Computed values

* C15 Fe2Y: GGA-PBE unit-cell parameter a 7.274 Å, density 6.925 g/cm^3, mean distance to the closest neighbouring atom 2.720 Å, smallest first-neighbour distance of yttrium 3.016 Å, longest Y–neighbour distance in the first coordination sphere 3.150 Å [lab value: a = 7.357 Å (C15 cubic Laves phase, 300 K, powder XRD)]
* TiTa3Co8 (P3m1), -1.5% uniaxial strain along [0001]: EAM (force field) strain energy per atom 1.964 meV/atom, uniaxial stress σ (positive in tension) -3.202 GPa
* MgGe2O3 (P4mm): DFT-LDA calculated band gap 1.00 eV
* trigonal Mg2CaSb2 (P-3m1): PW91 heat of formation -0.76 eV atom⁻¹
* trigonal AlGa2N3 (P3m1): B3LYP calculated band gap 4.29 eV [lab value: AlGa2N3 (alloy, P63mc): band gap = 4.09 eV (film, photoluminescence peak)]
* monoclinic ordered In0.25Ga0.75Se (Cm), (100)-plane biaxial strain: -0.8%: r2SCAN+D3(BJ) unit-cell parameter a 16.55 Å, unit cell dimension b 3.784 Å, cell parameter along the c axis 6.570 Å, density 5.213 g/cm^3, mean distance to the closest neighbouring atom 2.467 Å, smallest first-neighbour distance of gallium 2.435 Å
* rhombohedral B4Ge (R-3m): GGA-PBEsol atomic volume 9.5 Å^3/atom
* tetragonal AlCo2Ti (P4/mmm), (001)-plane biaxial strain: +1%: GGA-PBE (remark: doubtful) strain component in the direction normal to (001) -1.075 %
* RePtS4 (P2/m): PBE+D3(BJ) bulk modulus B0 62 GPa
* Fe2CoPd (P4/mmm): GGA-PBEsol electronic density of states near the Fermi level (within about 0.2 eV) 0.730 states/eV per atom, Fermi velocity averaged over the Fermi surface 3.338 10⁵ m/s, DOS spin polarization near EF -59.96 %, maximum site-projected spin moment 2.794 μB
* cubic V2Ti (Fd-3m), uniaxial strain ε = +0.75% along [111]: GGA-PBEsol electronic density of states near the Fermi level (within about 0.2 eV) 2.573 states/eV per atom, strain energy per atom -0.062 meV/atom, uniaxial stress σ (positive in tension) -0.100 GPa
* orthorhombic GeSnO3 (Amm2): AM05 calculated band gap 0.87 eV
* tetragonal CuSm2O4 (I4/mmm), constrained to the La2CuO4 lattice: GGA-PBEsol electronic density of states near the Fermi level (within about 0.2 eV) 1.864 states/eV per atom, DOS spin polarization near EF 95.12 %, maximum site-projected spin moment 5.017 μB [lab value: unstrained CuSm2O4 (layered cuprate, I4/mmm): ordered moment = 0.37 μB (for Sm)]
* β-Ge3N4, (0001) in-plane biaxial strain of -3.6%, no out-of-plane cell relaxation: GGA-PBEsol (remark: without LO-TO splitting) highest-frequency Γ mode without LO–TO splitting 971 cm⁻¹ [lab value: unstrained Ge3N4 (Fd-3m): highest zone-centre phonon = 854 cm⁻¹ (polycrystal, Raman)]
* HfVO4 (I-4m2), spins ferromagnetic: GGA-PBEsol unit-cell parameter a 3.843 Å, cell parameter along the c axis 9.932 Å, density 6.645 g/cm^3, mean distance to the closest neighbouring atom 1.946 Å
* orthorhombic HfTi2CN2 (Immm), P = 16 GPa: GGA-PBE unit-cell parameter a 3.040 Å, unit cell dimension b 4.348 Å, cell parameter along the c axis 9.100 Å, density 8.677 g/cm^3, mean distance to the closest neighbouring atom 2.138 Å, smallest first-neighbour distance of titanium 2.129 Å